rhombohedral Ba2LaTaO6 in R-3, +2% biaxial strain in the (0001) plane; PET-OMat-S (machine-learned potential); elastic strain energy: 8.671 meV atom⁻¹; average in-plane stress (tensile positive): 4.155 GPa
MgZn3O4 in P3m1; vdW-DF-C09; theoretical band gap E_g: 1.17 eV [measured: Mg0.25Zn0.75O (alloy, wurtzite, P63mc): band gap = 3.8 eV (film, 300 K, optical absorption)]
rhombohedral Zn3GeO4 in R3m; vdW-DF-cx (remark: doubtful: the gap is so narrow that the bands may be inverted); direction-averaged hole mass m_h (harmonic mean): 3.229 m0
monoclinic Pt2Ni2GeSi3 in Pm; PBE (remark: doubtful: it includes the strain energy of another functional's geometry); heat of formation: -0.51 eV/atom
orthorhombic VFeCoNi in Pmmm; PBE (remark: doubtful); magnetic moment: 0.45 μB/atom
monoclinic SnZn3S4 in Pm; rev-vdW-DF2; average electron effective mass: 0.51 m0
orthorhombic AlB3N4 in Pmm2, at 1.5 GPa; vdW-DF2 (remark: doubtful); direction-averaged hole mass m_h (harmonic mean): 1.199 m0
hexagonal silica (SiO2) in P6_422; PBEsol (remark: doubtful); direction-averaged hole mass m_h (harmonic mean): 2.773 m0
Al3PAs2 in I-4m2; PBEsol; elastic modulus C13: 58.23 GPa; elastic modulus C33: 113.7 GPa; elastic modulus C44: 53.65 GPa; Hill-averaged Poisson ratio: 0.272; empirical-model Hv: 6.251 GPa; isotropic aggregate V_P: 6.345 km/s
GeSi2O6 in C2; PBE; lowest q = 0 optical phonon frequency ν_opt (minus sign if imaginary): 114.3 1/cm
MgZn5O6 in P-3m1, -1% uniaxial strain along [11-20]; WC; direction-averaged hole mass m_h (harmonic mean): 1.065 m0; elastic strain energy: 0.673 meV atom⁻¹; uniaxial stress (tension positive): -2.466 GPa
orthorhombic ordered Hf0.25Ti0.75N in Cmmm; r²SCAN; average DOS within approximately ±0.2 eV of the Fermi level: 0.408 states/eV per atom
tetragonal Cd2MgWO6 in I4/m, on the lattice of Sr2MgWO6; r²SCAN (remark: doubtful); direction-averaged hole mass m_h (harmonic mean): 2.566 m0
monoclinic Li3AlGa2S3Se3 in Cm; r2SCAN+D3(BJ); heat of formation: -1.11 eV/atom
trigonal Bi5SbSe2Te7 in P3m1, +1% biaxial strain in the (0001) plane, other dimensions held; PET-OMat-S+D3(BJ) (machine-learned potential); elastic strain energy: 1.777 meV atom⁻¹; average in-plane stress (tensile positive): 0.864 GPa
HgZnSeTe in Pmm2; HSE06; theoretical smallest direct gap: 0.676 eV
NbSi in Cmmm; PBE; average DOS within approximately ±0.2 eV of the Fermi level: 0.529 states/eV per atom
CsCl-type MnPd; PBEsol; a-axis lattice constant: 3.050 Å; ρ_calc: 9.443 g/cm^3; mean distance to the closest neighbouring atom: 2.641 Å; smallest first-neighbour distance of palladium: 2.641 Å; longest Pd–X distance (X = first-shell neighbor): 2.641 Å [measured: a = 3.15 Å (diffraction)]
hexagonal Ta2WN3 in P-6; PBE; average DOS within approximately ±0.2 eV of the Fermi level: 0.360 states/eV per atom
SnPbGe2 in R3m; PW91 (remark: doubtful: it includes the strain energy of another functional's geometry); heat of formation: 0.16 eV/atom
tetragonal AuNi2 in I4/mmm, spins ferromagnetic; PBEsol; heat of formation: 0.11 eV/atom
Na2VNO6 in R32; PBEsol; theoretical smallest direct gap: 2.101 eV
orthorhombic Ga6PNAs4 in Pmm2; PBEsol; heat of formation: -0.27 eV/atom
zinc-blende silicon carbide; PBE+D4; volume per atom: 10.2 Å³/atom [measured: volume = 10.35 Å³/atom (diffraction)]
InAl5N6 in P31m; PBE; heat of formation: -1.14 eV/atom
tetragonal Li2PbPAs in P4mm; PBEsol; theoretical band gap E_g: 0.00 eV
hexagonal ordered W0.5Mo0.5Se2 in P-6m2, +0.8% biaxial strain in the (0001) plane; PBE+D3(BJ); average electron effective mass: 0.52 m0
hexagonal RbAu5 in P6/mmm; PBE; volume per atom: 22.7 Å³/atom [measured: volume = 21.29 Å³/atom (diffraction)]
tin(II) telluride (SnTe), free-standing 2D crystal, +1.5% uniaxial strain in its plane, at right angles to a shortest lattice vector, other dimensions held; HSE06@PBE (remark: doubtful: the k-points may have missed a band edge, or a crossing of bands); theoretical band gap E_g: 0.84 eV
Ta in Im-3m; PBEsol; elastic modulus C44: 82.28 GPa; Hill-averaged Poisson ratio: 0.345; isotropic aggregate V_P: 4.248 km/s; polycrystalline transverse sound velocity: 2.067 km/s; elastic-constant Debye temperature T_D: 265.7 K [measured: C44 = 82.6 GPa (cubic, single crystal, 298 K), Poisson's ratio = 0.35 (bcc, soft annealed), longitudinal speed of sound = 4.16 km/s, transverse speed of sound = 2.039 km/s (300 K, Hill average of single-crystal elastic constants), Debye temperature = 240 K (compiled low-temperature limit)]
cadmium telluride (CdTe), +2% biaxial strain in the (111) plane, other dimensions held; r²SCAN; elastic strain energy: 7.171 meV atom⁻¹; average in-plane stress (tensile positive): 1.734 GPa
Zn4HgTe5 in Imm2; PET-MAD-S 1.6+D3(BJ) (machine-learned potential) (remark: without LO-TO splitting); highest Γ-point phonon frequency: 191 1/cm